{"compound": "CaMnHfO4", "space_group": "Pmc21", "method": "r2SCAN+U", "maximum local moment m_max [μB]": 4.23, "net magnetization [T]": 0.00, "energetic preference for ferromagnetism over the lowest-lying alternative ordering [meV per magnetic atom]": -12}
{"compound": "CrZr2VN4", "space_group": "Imma", "method": "r²SCAN", "maximum local moment m_max [μB]": 2.25, "net magnetization [T]": 0.28, "absolute value of the spin polarization at EF [%]": 44, "energetic preference for ferromagnetism over the lowest-lying alternative ordering [meV per magnetic atom]": -24}
{"compound": "YCo4Ga", "space_group": "Cccm", "experiment": "YCo4Ga (alloy, P6/mmm): ordered moment 0.9 μB (for Co, 293 K, neutron powder diffraction), saturation moment per atom 0.7167 μB (4 K, magnetisation to 9 T)", "method": "r²SCAN", "maximum local moment m_max [μB]": 1.91, "net magnetization [T]": 0.86, "absolute value of the spin polarization at EF [%]": 42, "energetic preference for ferromagnetism over the lowest-lying alternative ordering [meV per magnetic atom]": 80.8}
{"compound": "Mg2FeTi3N6", "space_group": "Imma", "method": "r²SCAN", "maximum local moment m_max [μB]": 3.44, "net magnetization [T]": 0.00, "absolute value of the spin polarization at EF [%]": 0.00, "energetic preference for ferromagnetism over the lowest-lying alternative ordering [meV per magnetic atom]": -30}
{"compound": "NaY11Zr3TcO24", "space_group": "P1", "method": "r²SCAN", "remark": "the magnetic order is undecided", "maximum local moment m_max [μB]": 0.64, "net magnetization [T]": 0.02, "energetic preference for ferromagnetism over the lowest-lying alternative ordering [meV per magnetic atom]": 0.0}
{"compound": "Ba8Ru7O24", "space_group": "P3m1", "method": "r²SCAN", "remark": "the magnetic order is undecided", "maximum local moment m_max [μB]": 1.34, "net magnetization [T]": 0.00, "energetic preference for ferromagnetism over the lowest-lying alternative ordering [meV per magnetic atom]": -40}
{"compound": "Ti2FeCo3GaGe", "space_group": "P4/nmm", "method": "r²SCAN", "remark": "the magnetic order is undecided", "maximum local moment m_max [μB]": 1.36, "net magnetization [T]": 0.00, "absolute value of the spin polarization at EF [%]": 0.00, "energetic preference for ferromagnetism over the lowest-lying alternative ordering [meV per magnetic atom]": -5}
{"compound": "Y5W6O26", "space_group": "P-1", "method": "r2SCAN+U", "remark": "the magnetic order is undecided", "maximum local moment m_max [μB]": 0.65, "net magnetization [T]": 0.02, "energetic preference for ferromagnetism over the lowest-lying alternative ordering [meV per magnetic atom]": 0.0}
{"compound": "MnHf3Se7", "space_group": "P-3", "method": "r2SCAN+rVV10", "maximum local moment m_max [μB]": 4.32, "net magnetization [T]": 0.00, "energetic preference for ferromagnetism over the lowest-lying alternative ordering [meV per magnetic atom]": -76}
{"compound": "Ag3CrF6", "space_group": "R-3", "method": "r²SCAN", "remark": "the magnetic order is undecided", "maximum local moment m_max [μB]": 2.40, "net magnetization [T]": 0.25, "energetic preference for ferromagnetism over the lowest-lying alternative ordering [meV per magnetic atom]": -0.2}
{"compound": "SrRu4O12", "space_group": "P2/m", "method": "r²SCAN", "maximum local moment m_max [μB]": 1.21, "net magnetization [T]": 0.00}
{"compound": "CaFe4(AsO4)2(SO4)4", "space_group": "P1", "method": "r2SCAN+rVV10", "maximum local moment m_max [μB]": 3.95, "net magnetization [T]": 0.00, "energetic preference for ferromagnetism over the lowest-lying alternative ordering [meV per magnetic atom]": -27}